Calculated properties

crystal & symmetry & case & theory & remark & result & measured \\
\hline
Se2Cl & C2/m, No. 12 & - & LDA & - & heat of formation -0.2 eV/atom & - \\
Sc4GeTe3 & Cmmm, No. 65 & Cmmm order & GGA-PBEsol & - & volume 24 A^3/atom & - \\
MoFeCoGe & F-43m, No. 216 & - & GGA-PBEsol & - & frequency of the lowest Γ-point optical mode (negative values denote imaginary frequencies) 191.9 1/cm & - \\
LaZnP & P63/mmc & - & GGA-PBEsol & - & C44 78.37 GPa; Poisson's ratio (Voigt–Reuss–Hill average) 0.225; aggregate compressional wave velocity VP 5.164 km s⁻¹; polycrystalline transverse sound velocity 3.075 km s⁻¹; Debye temperature (elastic) 372.4 K & - \\
TiRu3CN3 & P3m1, No. 156 & on the lattice of TiNb3CN3 & r²SCAN & - & mean distance to the closest neighbouring atom 2.013 angstrom; average distance from the Ru site to its 6 nearest neighbors 2.254 angstrom & - \\
SbS2 & C2/m, No. 12 & - & r²SCAN+D3(BJ) & - & d_min(S–first shell) 2.060 angstrom; longest S bond length in the first coordination shell 2.737 angstrom & - \\
TaFe4Au & F-43m, No. 216 & - & EAM (force field) & - & G_VRH 83.85 GPa; Young's modulus E in the Hill approximation 221.2 GPa; C11 300.5 GPa; C12 155.0 GPa; C44 92.21 GPa; Poisson's ratio (Voigt–Reuss–Hill average) 0.319 & - \\
In4BAs3Sb2 & Cm & +2% biaxial strain in the (001) plane & r²SCAN & - & longest Sb bond length in the first coordination shell 2.495 angstrom; strain perpendicular to the (001) plane -1.484 % & - \\
Y3SnC & Pm-3m, No. 221 & - & rSCAN & - & density of states N(E) averaged over approximately EF ± 0.2 eV 0.430 states/eV per atom & - \\
uranium trisilicide & Pm-3m, No. 221 & - & OFR2 & - & density of states N(E) averaged over approximately EF ± 0.2 eV 0.741 states/eV per atom; average band velocity magnitude at EF 4.352 10⁵ m/s & - \\
Ni2CoGe & F-43m, No. 216 & - & TASK & - & calculated band gap 0.0 eV & - \\
Ti4Co3IrBi4 & P-43m, No. 215 & - & r²SCAN & - & calculated lowest direct band-gap energy E_dir 0.736 eV & - \\
BaAs2O4 & R-3m, No. 166 & - & MACE-MPA-0+D3(BJ) (machine-learned potential) & without LO-TO splitting & highest Γ-point phonon frequency 793 1/cm & - \\
V2WFe & Fm-3m, No. 225 & - & r²SCAN & doubtful & average band velocity magnitude at EF 2.880 10⁵ m/s & - \\
Sr2CuFeO3Se & P4/nmm, No. 129 & - & r²SCAN & doubtful: it includes the strain energy of another functional's geometry & heat of formation -2.1 eV/atom & - \\
Co2AlGe & Fm-3m, No. 225 & - & GGA-PBEsol & - & volume 11 A^3/atom & - \\
Ti2CrIr2CuGa2 & P-4m2 & - & GGA-PBEsol & - & cell length a 4.250 angstrom; length of lattice vector c 6.035 angstrom; calculated density 11.20 g cm⁻³; mean distance to the closest neighbouring atom 2.595 angstrom; d_min(Cu–first shell) 2.603 angstrom; longest Cu bond length in the first coordination shell 2.624 angstrom & - \\
BaSr3SeTe3 & Amm2, No. 38 & -2% biaxial strain in the (010) plane & HSE & - & longest Ba bond length in the first coordination shell 3.431 angstrom; strain perpendicular to the (010) plane 0.613 % & - \\
Ca2CoCuN2 & Pmmm, No. 47 & - & PET-OMat-S (machine-learned potential) & - & volume 15 A^3/atom & - \\
Ti3Nb & Pmmn, No. 59 & - & r²SCAN & - & cell length a 4.715 angstrom; b 5.623 angstrom; length of lattice vector c 5.261 angstrom; calculated density 5.632 g cm⁻³; mean distance to the closest neighbouring atom 2.760 angstrom; d_min(Ti–first shell) 2.748 angstrom & - \\
Ba5LiZn4 & P4/mmm, No. 123 & - & PET-MAD-S 1.6 (machine-learned potential) & - & volume 35 A^3/atom & - \\
BaCdPt & P4/nmm, No. 129 & - & PET-MAD-S 1.6 (machine-learned potential) & - & G_VRH 17.00 GPa; Young's modulus E in the Hill approximation 45.07 GPa; C11 73.60 GPa; C12 23.02 GPa; C13 36.40 GPa; C33 50.94 GPa & - \\
LaTi2B2 & I4/mmm & - & r²SCAN & - & heat of formation -0.2 eV/atom & - \\
Y2InGaAl3N7 & Cm & - & LAK & doubtful: it includes the strain energy of another functional's geometry & heat of formation -1.1 eV/atom & - \\
K3MoO4 & I-43m, No. 217 & - & r²SCAN & - & volume 18 A^3/atom & - \\
InGa5BAs7 & R3m, No. 160 & - & AK13 & - & calculated band gap 0.0 eV & - \\
rhombohedral cadmium metastannate & - & -1% uniaxial strain along [11-20] & r²SCAN & - & volume 13 A^3/atom & - \\
C5H8F4N2O & C2/c, No. 15 & at 1 GPa & r²SCAN+D3(BJ) & - & volume 8 A^3/atom & C5H8F4N2O (C2/c) at ambient pressure: volume 9.04 Å³/atom (93 K, diffraction) \\
Mo5W4Al & P4/mmm, No. 123 & on the lattice of Ta5W4Al & rVV10 & - & density of states N(E) averaged over approximately EF ± 0.2 eV 0.819 states/eV per atom & - \\
KNaTl2Cl8 & I-4, No. 82 & -2% uniaxial strain along [100] & r²SCAN & - & electron effective mass m* 0.58 m₀ & - \\
Sb2Se2Te & R3m & - & HSE06+D3 & - & volume 29 A^3/atom & volume 28.79 Å³/atom (diffraction) \\
In4B2Sb3As3 & P-4m2, No. 115 & - & PET-MAD-S 1.6 (machine-learned potential) & - & volume 26 A^3/atom & - \\